LiMg3Ti7PO16 in P1, triclinic by r²SCAN+U -> maximum on-site magnetic moment 1.04 Bohr magnetons, saturation magnetic polarisation J_s 0.00 T, energetic preference for ferromagnetism over the lowest-lying alternative ordering -9 meV per magnetic atom
AsS3 in P4132, cubic by r²SCAN+rVV10 -> m_h* along the lightest direction 2.46 m_0, largest principal effective mass of holes 2.46 m_0, splitting between the spin-up and spin-down valence band maxima 0.00 eV, VB1–VB2 splitting at the VBM 0.45 eV
Mg24HgZn7O32 in P4/mmm, tetragonal by r²SCAN -> formation energy per atom -2.55 eV/atom
MoB2O6 in Pmn21, orthorhombic by HSE06 -> calculated min. direct gap 4.99 eV, ρ 3.02 g/cc, energy above the convex hull of competing phases 32 meV/atom
dilead molybdate in Cc, monoclinic by HSE06+D3 -> calculated min. direct gap 3.16 eV, calculated E_g^SOC 2.92 eV, ρ 8.36 g/cc, energy above the convex hull of competing phases 69 meV/atom; vs lab value: Pb2MoO5 (C2/m): band gap 4.25 eV (single crystal, optical absorption edge), density 7.1 g/cm³ (single crystal)
Ti6S7 in Pmm2, orthorhombic by r²SCAN+rVV10 -> formation energy per atom -1.59 eV/atom
Mg2Zr5O12 in P-1, triclinic by r²SCAN -> formation energy per atom -3.55 eV/atom
Tb2Tc3Ga in P63/mmc by r²SCAN -> cell volume per atom 18.3 Å3/atom
Co6Ni5Te2 in P4mm, tetragonal by r²SCAN -> area-averaged γ of the equilibrium crystal shape (ECS) 0.44 J m⁻², largest {hkl} Wulff area fraction 82 %, flatness of the equilibrium crystal shape 8.21, elongation of the Wulff shape 1
ErZnIn in P63mc, hexagonal by r²SCAN (remark: 4f moments left out) -> total magnetic moment per atom 0.00 μB/atom
TmHfN2 in R-3m, rhombohedral by PBEsol (remark: 4f moments left out) -> total magnetic moment per atom 0.00 μB/atom
GdAsO4 in I41/a by r²SCAN -> G-modulus 71 GPa, Young modulus 184 GPa
LuAgS2 in R-3m, rhombohedral by r²SCAN -> calculated min. direct gap 2.79 eV, calculated E_g^SOC 2.42 eV
HfNiAs in R3m, rhombohedral, compare: structure by RPBE against the same structure relaxed again -> DFT-RPBE total energy minus that of the lower structure reported for this attempt 67 meV/atom
NaHf2Ta2Al13Si in P4/nmm, tetragonal by r²SCAN -> cell volume per atom 16.8 Å3/atom
Hg3Pb in Cmcm, orthorhombic by r²SCAN -> G-modulus 4.5 GPa, Young modulus 12.8 GPa
Zr2Re3Os(0001) in R-3, rhombohedral by r²SCAN -> specific surface energy 2.95 J m⁻²
Ir3PdSi2 in P-4m2, (101) surface by r²SCAN -> specific surface energy 2.05 J m⁻²
MoSi2P4 in R3m, rhombohedral by HSE06 -> calculated band-gap energy 0.95 eV
Li2Nd2Ge3(0 0 1) in Cmcm, orthorhombic by r²SCAN -> specific surface energy 0.94 J m⁻²
Sc6CrO12 in R-3 by r²SCAN -> total magnetic moment per atom 0.00 μB/atom
MgTi3C2N2 in I4/mmm by r²SCAN -> total magnetic moment per atom 0.00 μB/atom
Mg6GeTe8 in Imm2 by r²SCAN+rVV10 -> formation energy per atom -0.74 eV/atom
Ru2Ta3O10 in P42/mnm, tetragonal by r²SCANh -> calculated band-gap energy 0.91 eV